Relaxed structures from a DFT study of Bi on In's site in In2O3 (Ia-3); C2-symmetric In site

They can include metastable forms, forms that only their symmetry keeps from distorting, and reference structures, such as a clean host or a free molecule. Many lattices were held, and may come from another functional.

A supercell with the defect (1 Bi, 31 In and 48 O atoms, charge +2), relaxed in r2SCAN:
80
Lattice="0 0 -10.1756 0 10.1756 0 10.1756 0 0" pbc="T T T"
O 3.608 1.308 -9.176
O 6.524 3.754 -9.207
O 1.415 6.466 -9.19
O 8.79 8.83 -9.198
O 6.406 0.973 -8.751
O 9.197 1.424 -8.838
O 0.968 3.683 -8.835
O 3.743 4.088 -8.752
O 8.818 6.054 -8.752
O 6.046 6.526 -8.846
O 4.103 8.782 -8.791
O 1.377 9.234 -8.72
In 5.128 2.583 -7.989
In 10.135 7.59 -7.947
Bi 2.908 0 -7.632
In 7.974 0 -7.632
In 2.207 5.088 -7.631
In 7.287 5.088 -7.632
In 10.135 2.586 -7.315
In 5.128 7.593 -7.275
O 1.378 0.942 -6.544
O 4.104 1.394 -6.473
O 8.818 4.122 -6.512
O 3.744 6.088 -6.511
O 6.407 9.202 -6.512
O 6.046 3.649 -6.417
O 0.968 6.492 -6.428
O 9.197 8.752 -6.425
O 8.79 1.346 -6.066
O 1.415 3.71 -6.073
O 6.525 6.421 -6.056
O 3.609 8.868 -6.087
In 7.642 2.889 -5.081
In 5.097 5.095 -5.074
In 10.166 5.077 -5.079
In 2.513 7.255 -5.068
In 7.637 7.959 -5.075
In 10.145 10.159 -5.053
In 5.127 0 -5.049
In 2.524 2.237 -5.031
O 6.526 1.345 -4.118
O 3.668 3.754 -4.114
O 8.751 6.425 -4.113
O 1.432 8.828 -4.114
O 0.969 1.415 -3.758
O 4.108 6.529 -3.752
O 3.748 0.974 -3.689
O 9.205 3.655 -3.748
O 6.433 4.117 -3.66
O 1.335 6.047 -3.654
O 6.058 8.742 -3.741
O 8.827 9.189 -3.646
In 5.101 2.559 -2.885
In 10.172 7.62 -2.88
In 2.21 0 -2.544
In 7.298 0 -2.544
In 2.885 5.088 -2.544
In 7.975 5.088 -2.544
In 10.172 2.555 -2.208
In 5.101 7.617 -2.202
O 8.828 0.987 -1.442
O 1.335 4.129 -1.433
O 6.433 6.059 -1.427
O 3.749 9.202 -1.399
O 6.059 1.433 -1.346
O 4.108 3.647 -1.336
O 9.206 6.522 -1.34
O 0.968 8.761 -1.329
O 1.433 1.347 -0.973
O 8.751 3.751 -0.975
O 3.669 6.422 -0.974
O 6.527 8.831 -0.969
In 2.523 7.938 -0.056
In 5.127 0 -0.039
In 10.145 0.017 -0.035
In 7.637 2.217 -0.013
In 2.513 2.921 -0.019
In 5.097 5.081 -0.013
In 10.166 5.099 -0.008
In 7.642 7.286 -0.007

A supercell with the defect (1 Bi, 63 In and 96 O atoms, charge +2), relaxed in r2SCAN:
160
Lattice="-10.1756 -10.1756 0 -10.1756 0 -10.1756 0 -10.1756 -10.1756" pbc="T T T"
O -11.552 -11.527 -19.378
O -14.294 -13.841 -19.01
O -16.609 -16.274 -18.933
In -13.064 -15.259 -17.803
In -12.373 -10.176 -17.807
In -15.268 -12.719 -17.471
In -10.215 -7.589 -17.487
O -16.244 -18.955 -16.652
O -16.608 -14.303 -16.694
O -13.909 -11.15 -16.691
O -8.792 -9.234 -16.722
O -14.306 -16.706 -16.597
O -11.139 -11.598 -16.605
O -18.938 -16.643 -16.247
O -13.841 -13.924 -16.24
O -11.552 -8.825 -16.237
In -12.714 -17.464 -15.261
In -15.26 -15.253 -15.26
In -17.81 -13.06 -15.265
In -12.73 -12.387 -15.261
In -10.206 -10.196 -15.231
In -5.048 -10.176 -15.217
In -7.653 -7.939 -15.206
O -13.836 -19.004 -14.284
O -16.682 -16.605 -14.291
O -11.604 -13.923 -14.296
O -8.744 -11.523 -14.307
O -13.828 -8.834 -14.303
O -11.154 -16.693 -13.92
O -16.239 -13.839 -13.918
O -14.296 -11.598 -13.92
O -6.436 -9.203 -13.871
O -9.211 -8.763 -13.941
O -11.139 -6.519 -13.923
O -13.921 -16.233 -13.841
O -19.006 -14.293 -13.838
O -8.844 -14.304 -13.83
O -11.525 -11.164 -13.829
In -15.251 -17.796 -13.051
In -10.18 -12.731 -13.056
In -17.466 -15.263 -12.72
In -12.38 -15.263 -12.72
In -13.059 -10.172 -12.733
In -7.971 -10.187 -12.717
In -2.883 -10.18 -12.706
In -12.374 -5.088 -12.719
In -10.18 -17.796 -12.383
In -15.251 -12.731 -12.389
In -5.088 -12.723 -12.366
In -10.176 -7.631 -12.376
O -11.525 -19.363 -11.61
O -8.844 -16.223 -11.61
O -13.921 -14.294 -11.598
O -16.611 -11.148 -11.568
O -6.424 -11.146 -11.609
O -11.52 -9.206 -11.61
O -8.829 -6.058 -11.602
O -11.155 -13.835 -11.519
O -19.386 -11.588 -11.499
O -9.202 -11.604 -11.527
O -4.121 -8.753 -11.519
O -14.291 -8.738 -11.522
O -6.063 -6.513 -11.521
O -11.14 -3.657 -11.516
O -13.835 -11.523 -11.155
O -8.75 -8.832 -11.164
O -11.6 -6.429 -11.154
O -11.604 -16.604 -11.144
O -16.682 -13.922 -11.148
O -6.517 -13.927 -11.148
O -3.652 -11.517 -11.136
In -10.206 -20.331 -10.208
In -7.663 -17.427 -10.197
In -10.186 -15.249 -10.179
In -12.714 -13.063 -10.178
In -17.829 -12.412 -10.233
In -7.634 -12.377 -10.174
In -15.224 -10.175 -10.222
In -10.179 -10.179 -10.179
In -5.09 -10.174 -10.168
In -12.705 -7.969 -10.186
In -2.554 -7.965 -10.178
In -7.634 -7.291 -10.174
In -10.177 -5.091 -10.181
In -5.084 -5.099 -10.179
In -12.716 -2.889 -10.18
O -8.75 -13.922 -9.203
O -11.615 -11.514 -9.201
O -16.744 -8.871 -9.18
O -6.514 -8.827 -9.201
O -13.824 -6.425 -9.214
O -3.665 -6.427 -9.199
O -8.762 -3.708 -9.192
O -9.207 -16.679 -8.834
O -14.306 -13.821 -8.843
O -16.243 -11.572 -8.787
O -6.064 -11.601 -8.835
O -8.84 -11.147 -8.752
O -13.957 -9.207 -8.753
O -0.964 -8.754 -8.834
O -11.163 -8.749 -8.835
O -9.206 -6.503 -8.833
O -11.528 -4.126 -8.755
O -11.528 -14.288 -8.746
O -3.734 -9.201 -8.748
O -6.432 -6.048 -8.745
O -8.792 -0.942 -8.717
In -10.179 -12.718 -7.971
In -15.22 -7.591 -7.995
In -5.093 -7.633 -7.968
In -10.215 -2.587 -7.953
In -7.973 -15.259 -7.634
Bi -17.437 -10.176 -7.632
In -12.383 -10.176 -7.632
In -7.296 -10.176 -7.632
In -7.973 -5.092 -7.629
In -2.889 -5.092 -7.636
In -10.179 -7.634 -7.293
In -5.044 -2.584 -7.268
O -13.957 -11.145 -6.511
O -8.84 -9.204 -6.511
O -11.527 -6.063 -6.517
O -1.352 -6.049 -6.508
O -6.433 -4.078 -6.507
O -9.207 -13.848 -6.43
O -11.163 -11.603 -6.428
O -6.064 -8.751 -6.428
O -4.118 -6.51 -6.429
O -9.208 -3.672 -6.43
O -6.514 -11.524 -6.062
O -11.615 -8.838 -6.063
O -8.749 -6.429 -6.06
O -6.568 -1.304 -6.084
O -3.649 -3.75 -6.05
In -12.705 -12.382 -5.077
In -10.179 -10.173 -5.084
In -5.09 -10.177 -5.095
In -7.634 -7.975 -5.089
In -2.54 -7.286 -5.084
In -10.186 -5.102 -5.085
In -5.085 -5.091 -5.078
In -0.001 -5.084 -5.082
In -7.663 -2.924 -5.066
O -8.75 -11.519 -4.1
O -6.517 -6.425 -4.115
O -1.424 -3.747 -4.11
O -6.065 -3.646 -3.753
O -11.52 -11.146 -3.653
O -6.425 -9.205 -3.654
O -9.203 -8.747 -3.737
O -3.743 -6.06 -3.657
O -4.115 -1.437 -3.741
In -10.176 -12.721 -2.886
In -5.088 -7.628 -2.898
In -7.971 -10.164 -2.546
In -7.289 -5.088 -2.544
O -3.743 -4.115 -1.43
O -6.065 -6.53 -1.335
O -8.744 -8.828 -0.956
In -5.085 -5.084 -0.01

A supercell with the defect (1 Bi, 31 In and 48 O atoms, charge +2), relaxed in HSE06:
80
Lattice="0 0 -10.1514 0 10.1514 0 10.1514 0 0" pbc="T T T"
O 6.505 3.744 -9.183
O 1.409 6.454 -9.166
O 8.772 8.81 -9.174
O 3.59 1.299 -9.144
O 9.172 1.42 -8.816
O 0.964 3.678 -8.814
O 6.031 6.509 -8.823
O 4.091 8.771 -8.763
O 6.389 0.973 -8.731
O 3.731 4.074 -8.732
O 8.794 6.042 -8.732
O 1.385 9.217 -8.693
In 5.114 2.577 -7.969
In 10.109 7.572 -7.929
Bi 2.904 0 -7.613
In 7.955 0 -7.614
In 2.199 5.076 -7.614
In 7.267 5.076 -7.614
In 10.109 2.58 -7.297
In 5.114 7.574 -7.258
O 1.386 0.935 -6.534
O 4.092 1.38 -6.465
O 8.794 4.11 -6.496
O 3.731 6.078 -6.495
O 6.389 9.178 -6.496
O 6.031 3.642 -6.404
O 0.965 6.473 -6.413
O 9.172 8.731 -6.411
O 8.772 1.342 -6.054
O 1.409 3.697 -6.061
O 3.59 8.852 -6.082
O 6.505 6.407 -6.043
In 7.622 2.882 -5.069
In 5.082 5.083 -5.062
In 10.139 5.064 -5.067
In 2.503 7.236 -5.056
In 7.617 7.94 -5.062
In 5.115 -0.001 -5.037
In 2.516 2.229 -5.021
In 10.121 10.133 -5.041
O 6.508 1.342 -4.107
O 3.658 3.743 -4.104
O 8.729 6.41 -4.101
O 1.426 8.806 -4.102
O 0.967 1.41 -3.751
O 3.738 0.972 -3.683
O 9.179 3.646 -3.739
O 6.415 4.105 -3.653
O 4.094 6.512 -3.742
O 6.043 8.723 -3.732
O 1.33 6.033 -3.647
O 8.804 9.166 -3.639
In 5.087 2.553 -2.879
In 10.146 7.602 -2.873
In 2.203 0 -2.538
In 7.278 0 -2.538
In 2.877 5.076 -2.538
In 7.954 5.076 -2.538
In 10.146 2.549 -2.203
In 5.087 7.599 -2.196
O 8.805 0.986 -1.437
O 1.33 4.118 -1.428
O 6.416 6.047 -1.423
O 3.738 9.18 -1.393
O 6.044 1.428 -1.343
O 4.094 3.639 -1.333
O 9.18 6.505 -1.337
O 0.967 8.742 -1.325
O 1.427 1.346 -0.973
O 8.729 3.742 -0.975
O 3.658 6.409 -0.972
O 6.509 8.809 -0.968
In 2.516 7.922 -0.055
In 5.115 0.001 -0.038
In 10.121 0.019 -0.034
In 7.618 2.211 -0.013
In 2.503 2.916 -0.019
In 5.082 5.069 -0.014
In 10.139 5.088 -0.009
In 7.622 7.269 -0.006

A supercell with the defect (1 Bi, 31 In and 48 O atoms, charge +2), relaxed in PBEsol:
80
Lattice="0 0 -10.1698 0 10.1698 0 10.1698 0 0" pbc="T T T"
O 3.612 1.313 -9.177
O 6.518 3.752 -9.202
O 1.411 6.461 -9.183
O 8.782 8.825 -9.192
O 9.189 1.421 -8.833
O 0.966 3.683 -8.83
O 6.044 6.52 -8.84
O 4.102 8.771 -8.791
O 6.403 0.974 -8.748
O 3.739 4.086 -8.749
O 8.81 6.051 -8.749
O 1.368 9.222 -8.721
In 5.123 2.582 -7.987
In 10.127 7.586 -7.945
Bi 2.906 0 -7.627
In 7.97 0 -7.627
In 2.202 5.085 -7.627
In 7.279 5.085 -7.627
In 10.126 2.584 -7.309
In 5.124 7.588 -7.268
O 1.369 0.947 -6.534
O 4.102 1.4 -6.464
O 8.81 4.119 -6.507
O 3.739 6.084 -6.505
O 6.404 9.196 -6.506
O 6.043 3.65 -6.415
O 0.967 6.486 -6.425
O 9.189 8.749 -6.422
O 8.783 1.345 -6.063
O 1.411 3.709 -6.07
O 6.518 6.417 -6.052
O 3.614 8.858 -6.078
In 7.635 2.889 -5.078
In 5.091 5.092 -5.071
In 10.158 5.074 -5.076
In 2.51 7.248 -5.065
In 7.631 7.957 -5.072
In 5.123 0 -5.046
In 2.52 2.234 -5.029
In 10.137 10.153 -5.049
O 6.52 1.345 -4.114
O 3.666 3.752 -4.11
O 8.745 6.422 -4.11
O 1.427 8.823 -4.111
O 0.968 1.412 -3.754
O 3.744 0.975 -3.687
O 9.196 3.655 -3.745
O 6.427 4.113 -3.66
O 1.332 6.044 -3.653
O 4.103 6.522 -3.749
O 6.055 8.738 -3.739
O 8.82 9.183 -3.645
In 5.096 2.557 -2.885
In 10.165 7.616 -2.881
In 2.206 0 -2.542
In 7.289 0.001 -2.542
In 2.884 5.085 -2.543
In 7.971 5.085 -2.543
In 10.165 2.554 -2.205
In 5.096 7.613 -2.199
O 8.821 0.988 -1.44
O 1.332 4.126 -1.431
O 6.428 6.056 -1.425
O 3.745 9.195 -1.398
O 6.056 1.431 -1.346
O 4.103 3.647 -1.336
O 9.197 6.516 -1.34
O 0.967 8.757 -1.331
O 1.429 1.346 -0.973
O 8.746 3.749 -0.976
O 3.667 6.418 -0.975
O 6.521 8.825 -0.97
In 2.519 7.935 -0.056
In 5.123 0 -0.039
In 10.137 0.017 -0.036
In 7.631 2.213 -0.013
In 2.51 2.922 -0.02
In 5.092 5.078 -0.014
In 10.158 5.096 -0.009
In 7.635 7.28 -0.007
